Simulation summary

Compound	Space group	Case	Theory	Remark	Result	expt.
Fe₄Co₃Ni	Im3̄m	-	PBE	-	cell length a 5.687 Å; D_calc 8.284 g/cc; average nearest-neighbour interatomic distance 2.463 Å	-
NiCu₉Al₂	P3̄m1	at 2.5 GPa	PBEsol	-	cell length a 4.027 Å; c 9.848 Å; D_calc 8.219 g/cc; average nearest-neighbour interatomic distance 2.438 Å	-
B1 LiCl	-	-	PBEsol	-	cell length a 5.061 Å; D_calc 2.172 g/cc; average nearest-neighbour interatomic distance 2.530 Å; shortest Li nearest-neighbour distance 2.530 Å; largest Li–ligand distance in the first coordination shell 2.530 Å	a = 5.13 Å (rock-salt (B1), 298 K), density = 2.07 g/cm³ (rock-salt)
Cu3Au-type Ag₃Au	-	-	PBE	-	cell length a 4.144 Å; D_calc 12.15 g/cc; average nearest-neighbour interatomic distance 2.930 Å	-
NbO₂	Fm3̄m	at 6 GPa	PBEsol	-	cell length a 4.903 Å; D_calc 7.040 g/cc; average nearest-neighbour interatomic distance 2.123 Å; ⟨d⟩ from the Nb site to its 8 NNs 2.123 Å	NbO2 (I41/a) at ambient pressure: density = 5.9 g/cm³ (single crystal, 293 K)
YSi₂TaO₈	I4̄m2	-	PBEsol	-	cell length a 6.665 Å; c 5.944 Å; D_calc 5.711 g/cc; average nearest-neighbour interatomic distance 1.722 Å; shortest Si nearest-neighbour distance 1.630 Å; largest Si–ligand distance in the first coordination shell 1.646 Å	-
Cd₃SeTe₂	P3m1	-	r2SCAN	-	cell length a 4.538 Å; c 22.28 Å; D_calc 5.614 g/cc; average nearest-neighbour interatomic distance 2.748 Å; shortest Te nearest-neighbour distance 2.811 Å; largest Te–ligand distance in the first coordination shell 2.846 Å	-
Cu₁₀Hg₂Sb₄S₁₃	I4̄2m	+2% biaxial strain in the (001) plane	PBEsol	-	cell length a 10.49 Å; c 10.39 Å; D_calc 5.637 g/cc; average nearest-neighbour interatomic distance 2.311 Å; shortest Cu nearest-neighbour distance 2.244 Å; largest Cu–ligand distance in the first coordination shell 2.302 Å	-
Sc2H3P3O9	P63/m	-1.5% biaxial strain in the (0001) plane	PBE	-	cell length a 8.415 Å; c 7.827 Å; D_calc 2.282 g/cc; average nearest-neighbour interatomic distance 1.550 Å; shortest Sc nearest-neighbour distance 2.025 Å; largest Sc–ligand distance in the first coordination shell 2.215 Å	unstrained Sc2H3P3O9 (P63/m): a = 8.306, c = 7.697 Å (293 K, diffraction)
Al4PSb2As	Pmm2	-	PBEsol	-	cell length a 4.148 Å; b lattice parameter 8.303 Å; c 5.870 Å; D_calc 3.757 g/cc; average nearest-neighbour interatomic distance 2.488 Å; shortest Al nearest-neighbour distance 2.415 Å	-
Dy₂Fe₂Zn	Fdd2	-	PBE	-	cell length a 9.220 Å; b lattice parameter 15.04 Å; c 5.473 Å	-
Ti₂TaVSi₄	Pmmm	-1.5% uniaxial strain along [010]	r2SCAN	-	cell length a 3.520 Å; b lattice parameter 4.327 Å; c 7.485 Å; D_calc 6.408 g/cc; average nearest-neighbour interatomic distance 2.549 Å; shortest Ta nearest-neighbour distance 2.613 Å	-
w-BN	P63mc	+2% uniaxial strain along [11-20]	PBEsol	-	cell length a 2.550 Å; c 4.201 Å; D_calc 3.446 g/cc; average nearest-neighbour interatomic distance 1.559 Å; shortest B nearest-neighbour distance 1.559 Å; largest B–ligand distance in the first coordination shell 1.577 Å	unstrained BN (wurtzite (B4), P63mc): a = 2.55, c = 4.215 Å (X-ray powder diffraction); unstrained BN (wurtzite, P63mc): density = 3.49 g/cm³ (calculated from X-ray data)
BaSr3Ni4F16	Cm	-	PBE+U	-	cell length a 18.47 Å; b lattice parameter 4.063 Å; c 11.47 Å; interaxial angle β in the conventional cell 127.2 °	-
EuBi₃	P4/mmm	-	PBEsol	doubtful: the k-mesh, or the interpolation on it, may be too coarse	cell length a 4.895 Å; c 4.975 Å; average nearest-neighbour interatomic distance 3.462 Å; shortest Bi nearest-neighbour distance 3.462 Å; largest Bi–ligand distance in the first coordination shell 3.490 Å	-
TaSnS₄	-	isolated sheet, +0.75% uniaxial strain in its plane, at right angles to a shortest lattice vector	PBEsol	-	cell length a 3.494 Å; b lattice parameter 6.474 Å; average nearest-neighbour interatomic distance 2.481 Å; out-of-plane distance between the outermost atoms 2.868 Å; shortest S nearest-neighbour distance 2.452 Å; largest S–ligand distance in the first coordination shell 2.641 Å	-
Cu₂GaBSi₂	P6̄m2	-	PBEsol	-	cell length a 3.813 Å; c 6.457 Å; D_calc 5.388 g/cc; average nearest-neighbour interatomic distance 2.320 Å	-
Zn₅S₃Te₂	C2	+2% uniaxial strain along [010]	PBEsol	-	cell length a 12.48 Å; b lattice parameter 5.748 Å; c 8.833 Å; D_calc 5.015 g/cc; average nearest-neighbour interatomic distance 2.389 Å; shortest S nearest-neighbour distance 2.335 Å	-
BiOBr	Pnma	+0.75% biaxial strain in the (001) plane	r2SCAN	-	cell length a 7.455 Å; b lattice parameter 3.942 Å; c 9.257 Å; D_calc 7.443 g/cc; average nearest-neighbour interatomic distance 2.457 Å; shortest Bi nearest-neighbour distance 2.151 Å	unstrained BiOBr (tetragonal, P4/nmm): density = 8.08 g/cm³ (298 K)
Sc3AlGaN5	Imm2	-	PBE	-	cell length a 3.091 Å; b lattice parameter 4.459 Å; c 15.34 Å; D_calc 4.737 g/cc; average nearest-neighbour interatomic distance 2.146 Å; shortest Ga nearest-neighbour distance 2.099 Å	-
WSiC₂	P6₃mc	-3% uniaxial strain along [11-20]	PBE	-	cell length a 3.109 Å; c 11.31 Å; D_calc 8.445 g/cc; average nearest-neighbour interatomic distance 1.926 Å; shortest W nearest-neighbour distance 2.022 Å; largest W–ligand distance in the first coordination shell 2.140 Å	-
AgCd₂AlS₄	Pmn2₁	+2% biaxial strain in the (001) plane	PBEsol	-	cell length a 8.208 Å; b lattice parameter 7.005 Å; c 6.459 Å; D_calc 4.364 g/cc; average nearest-neighbour interatomic distance 2.368 Å; shortest S nearest-neighbour distance 2.263 Å	-
InBP₂	R3m	at 4.5 GPa	PBEsol	-	cell length a 3.536 Å; c 18.74 Å; D_calc 4.604 g/cc; average nearest-neighbour interatomic distance 2.092 Å; shortest B nearest-neighbour distance 1.918 Å; largest B–ligand distance in the first coordination shell 2.119 Å	-
Au₉HgSn₂	C2	-	r2SCAN	-	cell length a 9.084 Å; b lattice parameter 5.217 Å; c 9.934 Å; D_calc 16.26 g/cc; average nearest-neighbour interatomic distance 2.887 Å; interaxial angle β in the conventional cell 106.5 °	-
RbAgI₂	P3̄m1	-	PBEsol	-	cell length a 4.523 Å; c 8.002 Å; D_calc 5.237 g/cc; average nearest-neighbour interatomic distance 3.176 Å; shortest Rb nearest-neighbour distance 3.571 Å; largest Rb–ligand distance in the first coordination shell 4.001 Å	-
Ta₃NbC₄	C2/m	-	r2SCAN	-	cell length a 10.49 Å; b lattice parameter 3.159 Å; c 5.480 Å; D_calc 12.70 g/cc; average nearest-neighbour interatomic distance 2.231 Å; interaxial angle β in the conventional cell 100.1 °	-
KLaTi₂O₆	Amm2	at 4 GPa	PBE	-	cell length a 7.834 Å; b lattice parameter 5.521 Å; c 5.521 Å; D_calc 5.142 g/cc; average nearest-neighbour interatomic distance 2.087 Å	-
LaH₂F	P6/mmm	+2% uniaxial strain along [11-20]	PBEsol	-	cell length a 4.142 Å; c 4.608 Å; D_calc 3.831 g/cc; average nearest-neighbour interatomic distance 2.326 Å; shortest La nearest-neighbour distance 2.304 Å; largest La–ligand distance in the first coordination shell 2.415 Å	-
stannite Cu₂CdSnSe₄	-	+1% biaxial strain in the (001) plane	PBEsol	-	cell length a 5.860 Å; c 11.24 Å; D_calc 5.799 g/cc; average nearest-neighbour interatomic distance 2.453 Å; shortest Sn nearest-neighbour distance 2.592 Å; largest Sn–ligand distance in the first coordination shell 2.592 Å	unstrained Cu2CdSnSe4 (tetragonal, I-42m): a = 5.834 Å, density = 5.75 g/cm³
Mg7Li	P-6m2	-0.5% biaxial strain in the (0001) plane	PBEsol	-	cell length a 6.302 Å; c 5.064 Å; D_calc 1.688 g/cc; average nearest-neighbour interatomic distance 3.112 Å; shortest Li nearest-neighbour distance 3.105 Å; largest Li–ligand distance in the first coordination shell 3.151 Å	-
TiRuO₄	P2₁/c	+1% biaxial strain in the (010) plane	PBE	-	cell length a 4.950 Å; b lattice parameter 4.835 Å; c 4.971 Å; D_calc 5.945 g/cc; average nearest-neighbour interatomic distance 1.987 Å; shortest O nearest-neighbour distance 1.987 Å	-
TiIrO₄	P2₁/c	-1% uniaxial strain along [001]	PBEsol	-	cell length a 5.502 Å; b lattice parameter 4.648 Å; c 5.402 Å; D_calc 8.018 g/cc; average nearest-neighbour interatomic distance 1.941 Å; shortest O nearest-neighbour distance 1.934 Å	-